Computed values

compound; symmetry; system; theory; remark; result; observed
ordered Sn0.75Ge0.25O; Cm; under 3 GPa; B3LYP; -; theoretical E_gap 2.5 eV; -
CaCu5; P6/mmm; biaxially strained by +1% in the (0001) plane; r²SCAN; -; strain perpendicular to the (0001) plane -0.952 %; -
Cd2ZnS3; P3m1; -; LDA; -; "C33 122.8 GPa; C44 18.82 GPa; Poisson's ratio (Voigt–Reuss–Hill average) 0.356; longitudinal wave speed c_L in a polycrystal 4.537 km/s; S-wave velocity of the polycrystalline material 2.144 km/s; Debye temperature derived from elastic moduli 254.8 K"; -
Ba5SnO6; -; 2D slab, cell parameters taken from Pb5SnO6; GGA-PBE; doubtful; electron affinity (EA) 1.1 eV; -
In2GaAlSb4; Cm; -; SevenNet-0 (machine-learned potential); -; average volume per atom 33 Å³ per atom; -
ordered GaAs0.5Sb0.5; P3m1; cell parameters taken from In2AsSb; r²SCAN; without LO-TO splitting; highest Γ-point phonon frequency 191 cm-1; -
ScCu2InO4; P-3m1; -; GGA-PBE; -; E_f -1.7 eV per atom; -
Mg3CdZn4O8; Pm; +1.5% biaxial strain in the (001) plane; MACE-MPA-0+D3(BJ) (machine-learned potential); -; average volume per atom 13 Å³ per atom; -
B2 NiAl; -; -; GGA-PBE; -; "electronic DOS in a window of about ±0.2 eV centered on the Fermi energy 0.402 states/eV per atom; average Fermi velocity 7.477 10⁵ m/s"; -
Au4PbSiP2Sb2; Amm2; -; GGA-PBEsol; -; electronic DOS in a window of about ±0.2 eV centered on the Fermi energy 0.336 states/eV per atom; -
WZrS3Se; P3m1; biaxially strained by +2.4% in the (0001) plane; r²SCAN+D3(BJ); -; "strain energy 16.60 meV atom⁻¹; average of the two in-plane principal stresses (tension taken as positive) 5.207 GPa"; -
Cs2NaInCl6; Fm-3m; +1.6% biaxial strain parallel to (001), zero out-of-plane strain; GGA-PBEsol; -; theoretical minimum direct energy gap 3.032 eV; unstrained Cs2NaInCl6 (Fm-3m): optical gap = 4.9 eV (powder, UV-vis absorption)
ordered Hf0.5Zr0.5As2; Pmn21; biaxially strained by +3% in the (100) plane; GGA-PBE; -; electronic DOS in a window of about ±0.4 eV centered on the Fermi energy 0.180 states/eV per atom; -
ordered Ge0.5Si2.5N4; R-3m; -; GFN1-xTB (tight binding); -; "G_VRH 174.4 GPa; E_VRH 418.4 GPa; C11 478.1 GPa; C12 109.5 GPa; C13 107.2 GPa"; -
MnFePtNi; P4mm; -2.4% biaxial strain in the (110) plane; GGA-PBEsol; -; net magnetization 1.8 Bohr magnetons per atom; -
KSbO3; Pm-3m; under 2 GPa; GGA-PBEsol; -; Debye temperature derived from elastic moduli 657.1 K; -
ordered Ge1.5Si1.5N4; P-6; [1-100] axis strained uniaxially by +3%; r²SCAN; -; theoretical E_gap 3.4 eV; -
zinc-blende GaBi; -; -; r²SCAN; -; average volume per atom 32 Å³ per atom; -
ScGe2TaO6; Pmm2; -; SevenNet-0 (machine-learned potential); -; E_f -2.3 eV per atom; -
Sn2SSe3; C2/m; -; SevenNet-0+D3(BJ) (machine-learned potential); -; "G_VRH 14.62 GPa; E_VRH 38.71 GPa; Poisson's ratio (Voigt–Reuss–Hill average) 0.324"; -
LiRuIn2; Fm-3m; biaxially strained by +3% in the (110) plane; SevenNet-0 (machine-learned potential); -; softest optical mode frequency at q = 0 (negative if unstable) 54.46 cm-1; -
InGaAl2N4; Pm; -; PET-OMat-S (machine-learned potential); -; average volume per atom 12 Å³ per atom; -
Mg6ZnS7; R-3m; -; r²SCAN+D3(BJ); -; hole eff. mass (directional harmonic avg.) 0.870 mₑ; -
AuGaAlSb3; Imm2; -; SevenNet-0 (machine-learned potential); without LO-TO splitting; highest Γ-point phonon frequency 292 cm-1; -